Computed values

With DFT-PBEsol, we obtain for Al2PAs (R3m) (-2.4% biaxial strain in the (11-20) plane) (remark: without LO-TO splitting) a highest Γ-point phonon frequency of 438 1/cm.
With PET-OMat-S (machine-learned potential), we obtain for Ca3 Mg3 N4 (#10) (remark: without LO-TO splitting) a highest Γ-point phonon frequency of 688 1/cm.
With SevenNet-0 (machine-learned potential), we obtain for ordered PdGe0.25Si0.75 (#146) (remark: without LO-TO splitting) a highest Γ-point phonon frequency of 322 1/cm.
Calculations on ordered Ge0.25Si0.75 (#160) (+2.4% biaxial strain in the (0001) plane, other dimensions held) with GFN1-xTB (tight binding) (remark: without LO-TO splitting) yield a highest Γ-point phonon frequency of 393 1/cm. As measured, Ge0.25Si0.75 (diamond-type random alloy, Fd-3m) has a highest zone-centre phonon of 502 cm⁻¹ (film, 300 K, Raman scattering).
Calculations on CsI (Fm-3m) with DFT-PBEsol (remark: without LO-TO splitting) yield a highest Γ-point phonon frequency of 62 1/cm. In the lab, CsI (Pm-3m) shows a highest zone-centre phonon of 63.71 cm⁻¹ (measured phonon dispersion).
With DFT-r2SCAN, we obtain for wurtzite gallium phosphide (+0.75% biaxial strain in the (0001) plane) (remark: without LO-TO splitting) a highest Γ-point phonon frequency of 372 1/cm. Experiment gives unstrained GaP (F-43m) a highest zone-centre phonon of 364.2 cm⁻¹ (far-infrared ellipsometry).
With DFT-r2SCAN, we obtain for FeSi-type RuSi (P213) (-1.5% biaxial strain in the (001) plane) (remark: without LO-TO splitting) a highest Γ-point phonon frequency of 456 1/cm.
With DFT (LDA), we obtain for magnesium germanium nitride (MgGeN2) (#160) (-1% biaxial strain in the (0001) plane) (remark: doubtful; without LO-TO splitting) a highest Γ-point phonon frequency of 849 1/cm.